{"formula": "AlAsCo2La2", "sg": "P4mm, No. 99", "case": "+1% biaxial strain in the (001) plane", "xc": "DFT (PBE)", "average volume per atom [Å³ per atom]": 21.2}
{"formula": "MoS4V", "sg": "P-3m1, No. 164", "case": "-0.5% uniaxial strain along [1-100]", "xc": "PBE+D3(BJ)", "average volume per atom [Å³ per atom]": 16.8}
{"formula": "PtS4Zr", "sg": "P2/m, No. 10", "xc": "rev-vdW-DF2", "average volume per atom [Å³ per atom]": 20.3}
{"formula": "ordered In0.5Al0.5", "sg": "R-3m, No. 166", "xc": "PET-OMat-S (machine-learned potential)", "remark": "doubtful: it relaxed to a cell whose proportions differ from the given one's by over 8%", "average volume per atom [Å³ per atom]": 22.1}
{"formula": "ordered In0.5Al0.5N", "sg": "P3m1, No. 156", "case": "+2% biaxial strain in the (0001) plane", "xc": "PBE+D3(BJ)", "average volume per atom [Å³ per atom]": 13.4}
{"formula": "Cs2AgTiF6", "sg": "Fm-3m", "xc": "SevenNet-l3i5 (machine-learned potential)", "average volume per atom [Å³ per atom]": 22.6}
{"formula": "CSi5", "sg": "P3m1, No. 156", "xc": "GFN1-xTB (tight binding)", "average volume per atom [Å³ per atom]": 18.3}
{"formula": "ordered Sc0.75In0.25N", "sg": "R-3m, No. 166", "case": "-3% uniaxial strain along [0001]", "xc": "DFT (PBEsol)", "average volume per atom [Å³ per atom]": 11.3}
{"formula": "LiNiOS", "sg": "R3m, No. 160", "case": "at 16 GPa", "xc": "RPBE", "average volume per atom [Å³ per atom]": 10.2}
{"formula": "PtSi2Zr", "sg": "Pmn21, No. 31", "case": "+2.4% biaxial strain in the (001) plane", "xc": "MACE-MPA-0 (machine-learned potential)", "average volume per atom [Å³ per atom]": 16.1}
{"formula": "La2Pb", "sg": "P63/mmc, No. 194", "xc": "PET-OMat-S (machine-learned potential)", "average volume per atom [Å³ per atom]": 33.2}
{"formula": "FeGaO3 (gallium iron oxide)", "sg": "R32, No. 155", "xc": "MACE-MPA-0 (machine-learned potential)", "remark": "not the ground state", "average volume per atom [Å³ per atom]": 10.3}
{"formula": "Al2BaIn2", "sg": "Imm2, No. 44", "case": "+1.2% biaxial strain in the (001) plane", "xc": "PET-OMat-S (machine-learned potential)", "average volume per atom [Å³ per atom]": 27.6}
{"formula": "TiMoCoNi", "sg": "F-43m", "xc": "RPBE", "average volume per atom [Å³ per atom]": 13.3}
{"formula": "N5NbTi4", "sg": "C2/m, No. 12", "case": "+2% uniaxial strain along [100]", "xc": "PET-OMAD-S (machine-learned potential)", "average volume per atom [Å³ per atom]": 9.6}
{"formula": "In2S3 (diindium trisulfide)", "sg": "Cc, No. 9", "xc": "r2SCAN meta-GGA", "average volume per atom [Å³ per atom]": 26.9, "experimental value": "In2S3 (R-3c): volume = 21.83 Å³/atom (diffraction)"}